First-principles data

| Compound | Space group | Case | Method | Remark | Result | measured |
|---|---|---|---|---|---|---|
| YSc2N3 | P-3m1, no. 164 | - | DFT-r2SCAN | doubtful | mean electronic relative permittivity 10.18; long-wavelength refractive index (mean over directions) 3.191 | - |
| zinc-blende AlSb | - | under biaxial strain of +2% in the (111) plane | DFT-PBEsol | doubtful | mean electronic relative permittivity 12.43; long-wavelength refractive index (mean over directions) 3.526 | unstrained AlSb (cubic, F-43m): electronic permittivity 10.24, refractive index 3.2 (at 5000 nm) |
| Al5P4As | Imm2, no. 44 | -2% [100] uniaxial strain | DFT-PBEsol | doubtful | mean electronic relative permittivity 8.573; long-wavelength refractive index (mean over directions) 2.928 | - |
| rock-salt TlI | - | - | DFT-r2SCAN | - | mean electronic relative permittivity 5.093 | TlI (Cmcm): electronic permittivity 7.7 (square of refractive index, labelled sodium D line) |
| Cd2ZnS2Se | Imm2 | -1.2% uniaxial strain along [010] | DFT-PBEsol | doubtful | mean electronic relative permittivity 6.790; long-wavelength refractive index (mean over directions) 2.606 | - |
| smithsonite (ZnCO3) | R-3c | +1.6% biaxial strain in the (0001) plane | DFT (LDA) | - | mean electronic relative permittivity 3.488; long-wavelength refractive index (mean over directions) 1.868; birefringence (extraordinary less ordinary index) -0.265 | unstrained ZnCO3 (R-3c): refractive index 1.7; unstrained ZnCO3 (smithsonite, R-3c): size of the birefringence 0.228 (at 589 nm) |
| ScAlN2 | P3m1, no. 156 | - | AM05 | - | mean electronic relative permittivity 5.915; long-wavelength refractive index (mean over directions) 2.432; birefringence (extraordinary less ordinary index) -0.004 | - |
| Sn4Se5S3 | Cm, no. 8 | +4.5% [001] uniaxial strain | r2SCAN+D3(BJ) | doubtful | mean electronic relative permittivity 8.316; long-wavelength refractive index (mean over directions) 2.884 | - |
| CdIn2Se4 | Fd-3m | on the lattice of CdIn2S4 | DFT-PBE | doubtful | mean electronic relative permittivity 8.882; long-wavelength refractive index (mean over directions) 2.980 | - |
| ZrGeO4 | Cmmm | - | DFT-PBE | - | mean electronic relative permittivity 4.864; long-wavelength refractive index (mean over directions) 2.205 | - |
| SnO2 | P42/nmc, no. 137 | - | DFT-PBE | doubtful | mean electronic relative permittivity 6.117; long-wavelength refractive index (mean over directions) 2.473 | SnO2 (cassiterite, P42/mnm): refractive index 2.045 (single crystal, at 589 nm, mean of principal indices); SnO2 (rutile, P42/mnm): electronic permittivity 3.9 |
| willemite-II Si3N4 | - | under 20 GPa | DFT-PBEsol | - | mean electronic relative permittivity 4.608 | Si3N4 (P63/m) at ambient pressure: electronic permittivity 4 |
| rock-salt MgS | - | under biaxial strain of +0.75% in the (111) plane | DFT-PBEsol | - | mean electronic relative permittivity 5.480; long-wavelength refractive index (mean over directions) 2.341; birefringence (extraordinary less ordinary index) -0.004 | unstrained MgS (Fm-3m): refractive index 2.268 (at 589 nm, 298 K); unstrained MgS (rock-salt, Fm-3m): electronic permittivity 5.11 |
| 4H-SiC | - | +2.4% [1-100] uniaxial strain, lateral dimensions fixed | DFT-r2SCAN | - | mean electronic relative permittivity 6.687 | unstrained SiC (4H, P63mc): electronic permittivity 6.78 (along c) |
| BaTiO3 | Amm2, no. 38 | - | DFT-PBEsol | - | mean electronic relative permittivity 5.614; long-wavelength refractive index (mean over directions) 2.369 | refractive index 2.395 (orthorhombic, at 589 nm, least principal value); BaTiO3 (P4mm): electronic permittivity 5.4 |
| AsTaBr8 | P2/m, no. 10 | - | PBE+D3(BJ) | doubtful | mean electronic relative permittivity 7.205; long-wavelength refractive index (mean over directions) 2.684 | - |
| B1 NaH | - | - | PBE+D4 | - | mean electronic relative permittivity 3.119; long-wavelength refractive index (mean over directions) 1.766; birefringence (extraordinary less ordinary index) 0.000 | refractive index 1.47 (B1, at 589 nm) |
| NaMgAs | P4/nmm, no. 129 | under biaxial strain of -1.5% in the (001) plane | DFT-PBEsol | doubtful | mean electronic relative permittivity 8.220 | - |
| tetragonal PbTiO3 | - | under biaxial strain of -1% in the (001) plane | DFT-PBEsol | - | mean electronic relative permittivity 6.203; long-wavelength refractive index (mean over directions) 2.491; birefringence (extraordinary less ordinary index) -0.050 | unstrained PbTiO3 (P4mm): electronic permittivity 6.25, refractive index 2.668 (ceramic, at 633 nm) |
| rock-salt AlN | - | - | PBE+D3(BJ) | - | mean electronic relative permittivity 5.144 | AlN (P63mc): electronic permittivity 4.6 |
| AgAlO2 | R-3m, no. 166 | - | DFT-PBEsol | - | mean electronic relative permittivity 5.643; long-wavelength refractive index (mean over directions) 2.376; birefringence (extraordinary less ordinary index) 0.238 | - |
| Sc3YAl2N6 | C2/m, no. 12 | - | DFT-r2SCAN | doubtful | mean electronic relative permittivity 8.218 | - |
| InPbI3 | Cmcm, no. 63 | - | DFT-PBEsol | - | mean electronic relative permittivity 7.843; long-wavelength refractive index (mean over directions) 2.801 | - |
| Ga2PAs | P-4m2, no. 115 | - | DFT-PBE | doubtful | mean electronic relative permittivity 12.39 | - |